Computed values

crystal	symmetry	case	method	volume [Å³/atom]	experiment
AlAg₅	Cmmm	spin polarization neglected	r2SCAN	16.9	-
zinc-blende AlP	F-43m	-	LAK	20.8	-
Ti₂PN	Pnma	-	r²SCAN+rVV10	12.7	-
FeO₂	C2/m	-	r2SCAN	11.1	FeO2 (P1): volume = 14.21 Å³/atom (diffraction)
VGa₂O₄	Imma	-	r²SCAN+U	10.4	-
Fe₃Mg₈Cu₉Sb₄O₂₇	P1	-	r²SCAN+U	11.6	-
YAg2ScO4	R-3m	no spin	r2SCAN	15.2	-
ZrOS	P-62m	-	r2SCAN	13.6	ZrOS (P213): volume = 15.40 Å³/atom (diffraction)
Ir₂Sc₂B	Pmc2₁	-	r2SCAN	14.7	-
InAlNbSe5	P63mc	-	r²SCAN+rVV10	24.6	-
Al₂Mg₂O₅	P2/m	-	r2SCAN	9.4	-
CrIr2Ag	C2/m	-	r2SCAN	14.5	-
CsNaLaTaO5	P4/nmm	-	r²SCANh	16.2	-
Zn₂OCN₂	P4/nmm	-	r²SCAN+rVV10	10.7	-
BiGaO₅C	C2/m	-	r²SCAN+rVV10	11.2	-
Mn₃CuNd₄P₃O₄Te	P4/nmm	-	r2SCAN	18.1	-
SiSO₄	P1	-	r²SCAN+rVV10	13.4	-
NbSnCoO₆	Pnc2	spin polarization neglected	r²SCAN+U+rVV10	10.6	-
Bi₂CdMg₂	P2₁/m	-	r²SCAN+rVV10	27.8	-
Mn₄CuSbTe₃	Cm	-	r²SCAN+rVV10	25.6	-
AlCu₄P₂	Amm2	-	r²SCAN+rVV10	14.8	-
PdMgC	P3	-	r2SCAN	12.5	-
TaIrRuSe₆	Pmn2₁	-	r²SCAN+rVV10	21.4	-
Nb7O8	Cmmm	-	r2SCAN	12.4	-
Ni₂B	I4/mcm	-	r2SCAN	8.5	volume = 8.82 Å³/atom (diffraction)
NbCO4	R-3	-	r²SCAN+rVV10	14.9	-
Mg₂S₂O₄	P-1	-	r²SCAN+rVV10	13.7	-
HfTi3O5	P3	-	r²SCAN+U	11.5	-
NbRuLi₂O₆	R-3	-	r2SCAN	10.8	-
Ti₂AlN₃	P3m1	-	r2SCAN	9.8	-
RuMn₃TiP₄	C2/m	-	r²SCAN+rVV10	14.3	-
ordered FrNdMg₀.₅Cd₀.₅Po₃	Amm2	-	r²SCAN+rVV10	41.3	-